First-principles data

DFT (LDA) predicts that A15 trimolybdenum silicide has a mean atomic volume of 14.2 Å3/atom. In experiments on Mo3Si (Pm-3n), the volume is 14.64 Å³/atom (diffraction).
DFT-PBEsol predicts that BAlN2 (R-3m) has a mean atomic volume of 6.8 Å3/atom.
DFT-PBE gives tetragonal platinous sulfide (P42/mmc, no. 131) (at 2.5 GPa) a mean atomic volume of 18.7 Å3/atom. In experiments on PtS (P42/mmc) at ambient pressure, the volume is 18.36 Å³/atom (diffraction).
DFT (LDA) gives cubic RbAg3Cl4 (Pm-3m, no. 221) a mean atomic volume of 22.1 Å3/atom.
DFT (LDA) gives β′-CuZn a mean atomic volume of 11.7 Å3/atom. When it is measured, the volume is 12.77 Å³/atom (diffraction).
DFT-PBE predicts that tetragonal Ti2Li (I4/mmm, no. 139) has a mean atomic volume of 18.3 Å3/atom.
DFT (r2SCAN) predicts that trigonal GaBNP (P3m1, no. 156) has a mean atomic volume of 11.8 Å3/atom.
GFN1-xTB (tight binding) gives wurtzite GaN (P63mc) (-0.75% biaxial strain in the (0001) plane) a mean atomic volume of 12.8 Å3/atom. As measured, unstrained GaN (P63mc) has a volume of 11.52 Å³/atom (diffraction).
DFT (r2SCAN) gives trigonal TaWN (P3m1, no. 156) a mean atomic volume of 12.8 Å3/atom.
DFT-PBEsol predicts that caesium silver bismuth bromide double perovskite has a mean atomic volume of 35.1 Å3/atom.
PET-MAD-S 1.6 (machine-learned potential) gives MgCu2-type ZrZn2 a mean atomic volume of 16.4 Å3/atom. Experiment gives ZrZn2 (Fd-3m) a volume of 16.86 Å³/atom (diffraction).
DFT-PBE predicts that rock salt hafnium(IV) carbide (Fm-3m, no. 225) ((110) biaxial strain, ε = +1%) has a mean atomic volume of 12.7 Å3/atom.
DFT-PBEsol gives 4H-Au (P63/mmc) a mean atomic volume of 17.0 Å3/atom. As measured, Au (Fm-3m) has a volume of 16.96 Å³/atom (diffraction).
DFT (LDA) gives B11 TiCu a mean atomic volume of 13.2 Å3/atom. When TiCu (P4/nmm) is measured, the volume is 14.22 Å³/atom (diffraction).
DFT-PBEsol gives cubic PdAuCu6 (Fm-3m, no. 225) a mean atomic volume of 12.5 Å3/atom.
vdW-DF-cx gives delafossite CuLaO2 a mean atomic volume of 18.1 Å3/atom. Experimentally, it has a volume of 18.10 Å³/atom (diffraction).
DFT-PBE predicts that tetragonal LuCu2Si2 (I4/mmm, no. 139) has a mean atomic volume of 15.5 Å3/atom.
DFT-PBEsol predicts that cubic SrF2 (Fm-3m) has a mean atomic volume of 16.0 Å3/atom. Experiment gives it a volume of 15.54 Å³/atom (diffraction).
DFT (r2SCAN) predicts that Rh (Fm-3m) has a mean atomic volume of 13.8 Å3/atom. As measured, Rh (Fm-3m) has a volume of 13.75 Å³/atom (diffraction).
DFT-PBEsol gives tetragonal LaIrSi3 (I4mm, no. 107) ((001) biaxial strain, ε = -2%) a mean atomic volume of 17.3 Å3/atom. Experiment gives unstrained LaIrSi3 (I4mm) a volume of 18.04 Å³/atom (diffraction).
MEAM (force field) gives rock salt titanium(III) nitride (Fm-3m, no. 225) (uniaxially strained by +0.8% along [111]) a mean atomic volume of 9.6 Å3/atom. When unstrained TiN (Fm-3m) is measured, the volume is 9.49 Å³/atom (diffraction).
PBEsol+SOC predicts that half-Heusler ScPdSb has a mean atomic volume of 20.8 Å3/atom.
DFT-PBEsol gives ZB indium monophosphide a mean atomic volume of 25.4 Å3/atom. When InP (F-43m) is measured, the volume is 25.03 Å³/atom (diffraction).
MACE-MPA-0 (machine-learned potential) predicts that rhombohedral Hf2CN (R-3m, no. 166) has a mean atomic volume of 12.0 Å3/atom.